DFT results

Compound & Symmetry & lab value & Method & Shear modulus [GPa] & Young's modulus [GPa] \\
\hline
triclinic Mg₄S₅Cl₆ & P-1 & - & r²SCAN & 7 & 17 \\
orthorhombic Bi₂TiO₅ & Cmc2₁ & - & r²SCAN & 39 & 88 \\
Sm2O3 & Ia-3 & Young's modulus 183 GPa (cubic); Sm2O3 (C2/m): shear modulus 54.8 GPa (polycrystal, room-temperature moduli extrapolated linearly to zero porosity) & GGA-PBEsol & 56 & 149 \\
orthorhombic VCr₂B₄ & Immm & - & r²SCAN & 222 & 501 \\
tetragonal PaPt₅Al & P4/mmm & - & r²SCAN & 58 & 158 \\
KGdHfO4 & Cmcm & - & r²SCAN & 66 & 173 \\
Zn2Sn5P8 & P-42m & - & r²SCAN & 37 & 90 \\
Ni2ZrSi & P63/mmc & - & r²SCAN & 96 & 245 \\
tetragonal VO₂ & I4/m & - & r²SCAN+U & 51 & 137 \\
orthorhombic PrNdF₆ & Pmc2₁ & - & r²SCAN & 51 & 134 \\
trigonal LiRu₂Cu & P-3m1 & - & r²SCAN+rVV10 & 42 & 115 \\
rhombohedral Cu₃WSbSe₃ & R3m & - & r²SCAN & 25 & 63 \\
hexagonal HfBeSi & P6₃/mmc & - & r²SCAN & 127 & 298 \\
rhombohedral SrHfSb₂ & R-3m & - & r²SCAN & 34 & 85 \\
tetragonal Zr₂NbVSi₂ & P-4m2 & - & r²SCAN & 72 & 188 \\
orthorhombic FeCoB₂ & Pmc2₁ & - & r²SCAN & 155 & 392 \\